Calculated properties

Ti3Rh6Sn2Ge in Immm by r2SCAN meta-GGA → average DOS within approximately ±0.4 eV of the Fermi level 0.487 states/eV per atom, G_Hill 75.50 GPa, polycrystalline Young's modulus (Hill) 201.7 GPa, TiRh2Sn–TiRh2Ge mixing energy (I4/mmm endmembers as reference) 1.571 meV/atom, Poisson's ratio νH in the Hill approximation 0.336, speed of sound (longitudinal, polycrystalline) 5.565 km/s
Sr6PtBi2 in P-62m, neutral Sr vacancy defect (11-fold site), calculated in a cell of 27 atoms by r2SCAN meta-GGA → mean radial shift ⟨Δr⟩ of the defect's first neighbours (negative if inward) -0.108 Å, largest displacement of a host atom 1.058 Å
Ti4AgZn in P4/mmm by DFT (PBEsol) → single-crystal elastic constant C33 148.4 GPa, single-crystal elastic constant C44 97.30 GPa, Poisson's ratio νH in the Hill approximation 0.312, speed of sound (longitudinal, polycrystalline) 5.600 km/s, polycrystalline shear wave velocity 2.926 km/s, Debye temperature ΘD from the average sound velocity 385.6 K
Ag4Zn2Ga5(001) slab in C2/m, 6.3 Å thick layer by r²SCAN+SOC → work function φ 4.40 eV
Li2CuAsS4 in I-42m, Li-site Zn, 1/8 substitution by DFT-LDA (remark: doubtful: it includes the strain energy of another functional's geometry) → ΔE_sub 1.13 eV
Sr2RuPt3Ge4 in P-4m2, neutral antisite Sr on the Pt sublattice (5-fold site), 30 atoms per supercell, pure elements as reference by DFT (PBEsol) → formation energy 3.47 eV
rock-salt InAs by DFT-LDA → atomic volume 21.9 Å³/atom; vs observed: InAs (F-43m): volume = 27.79 Å³/atom (diffraction)
Cs2PbCl2At2 in I4/mmm, neutral H interstitial defect, calculated in a cell of 35 atoms by DFT-LDA → total spin magnetic moment of the cell 1 Bohr magnetons, highest spin moment of any atom 0.661 Bohr magnetons
2H beta-GaSe, Se-site Te, 1/16 substitution by HSE06+D3(BJ) → calculated maximum gap around the Fermi energy 1.808 eV, calculated energy gap between occupied and unoccupied states 1.808 eV; vs observed: undoped GaSe (P63/mmc): band gap = 1.92 eV (powder, diffuse reflectance)
Ti7MoC4 in R3m, neutral C vacancy defect (next to 6 Ti), 24 atoms per supercell, pure elements as reference by r²SCAN+SOC → formation energy 3.04 eV
AcOCl in P4/nmm, neutral Cl vacancy defect, 24 atoms per supercell, pure elements as reference by HSE06 hybrid DFT (remark: doubtful: it includes the strain energy of another functional's geometry) → formation energy 4.49 eV
Cd2ZnS3(010) slab in Pmn21, 12.1 Å thick layer by r2SCAN meta-GGA → γ_surf 0.49 J/m²
Pt3NiAl5(11-20) slab in P3m1, 8.3 Å thick layer by r2SCAN meta-GGA → average DOS within approximately ±0.2 eV of the Fermi level 0.533 states/eV per atom
ZrNb3CN3 in P3m1, neutral antisite C on the N sublattice (site 1 of 3), 32 atoms per supercell, pure elements as reference by r²SCAN+D3(BJ) → formation energy 1.48 eV
HfZr4NbN6 in P3m1, N-site P (site 6 of 6), 1/18 substitution by HSE03 → average DOS within approximately ±0.4 eV of the Fermi level 0.291 states/eV per atom
Rb2Ag2ZrSe2Te2 in C2, Rb-site K, 1/8 substitution by HSE06 hybrid DFT → ΔE_sub 0.09 eV
ZnAlSbTe(11-20) slab in R3m, 6.5 Å thick layer by LAK → calculated band gap 0.90 eV
VPt3Te8 in P-3m1 by SCAN+rVV10 → average DOS within approximately ±0.4 eV of the Fermi level 0.457 states/eV per atom, spin polarisation near the Fermi level 39.40 %, highest spin moment of any atom 2.208 Bohr magnetons
SrAgCrSe3 in P21/m by HSE06 hybrid DFT → calculated maximum gap around the Fermi energy 0.932 eV, calculated energy gap between occupied and unoccupied states 0.932 eV, highest spin moment of any atom 3.224 Bohr magnetons
Mo5Ge3C in P63/mcm, Pb substituting for Mo (8-fold site), 1 in 20 by HSE06 hybrid DFT → average DOS within approximately ±0.4 eV of the Fermi level 0.521 states/eV per atom
LaAuAl in Imm2 by PET-MAD-S 1.6 (machine-learned potential) (remark: without LO-TO splitting) → top zone-centre optical mode 266 cm-1
YMo2W2Cu3O12 in C2/m by HSE06 hybrid DFT (remark: doubtful: differences from other cells or methods may come from unequal k-meshes, smearings or other settings) → highest spin moment of any atom 1.575 Bohr magnetons
Ba2NbN3 in C2/c, neutral N vacancy (site 2 of 4), 24-atom cell, from the pure elements by MACE-MPA-0 (machine-learned potential) → formation energy 3.12 eV
Cu4ZnAl(010) slab in C2/m, 5.2 Å thick layer by DFT (PBEsol) → average DOS within approximately ±0.2 eV of the Fermi level 0.314 states/eV per atom
Ir2NiRu5Cu4 in Cm by HSE06 hybrid DFT → atomic volume 12.9 Å³/atom
NiCuSb2(10-10) slab in P-3m1, 7.0 Å thick layer by r2SCAN meta-GGA → γ_surf 0.71 J/m²
Zr2InAl(110) slab in P4/mmm, 4.3 Å thick layer by HISS (remark: doubtful: it includes the strain energy of another functional's geometry) → γ_surf 1.60 J/m²
MgBeZn2O4(100) slab in I-42m, 11.0 Å thick layer by r2SCAN meta-GGA → γ_surf 2.91 J/m²
Ti8Nb(110) slab in I4/mmm, 18.4 Å thick layer by r2SCAN meta-GGA → average DOS within approximately ±0.2 eV of the Fermi level 1.717 states/eV per atom
Zr2WGe2 in P4/mbm, Zr-site Hf, 1/12 substitution by HSE06 hybrid DFT → average DOS within approximately ±0.4 eV of the Fermi level 0.261 states/eV per atom
BaCo2Ga9 in P6/mmm, neutral Ga vacancy defect (2-fold site), 24 atoms per supercell, pure elements as reference by MACE-MPA-0 (machine-learned potential) → formation energy 1.37 eV
TiMoC in R3m by HISS → calculated band gap 0.00 eV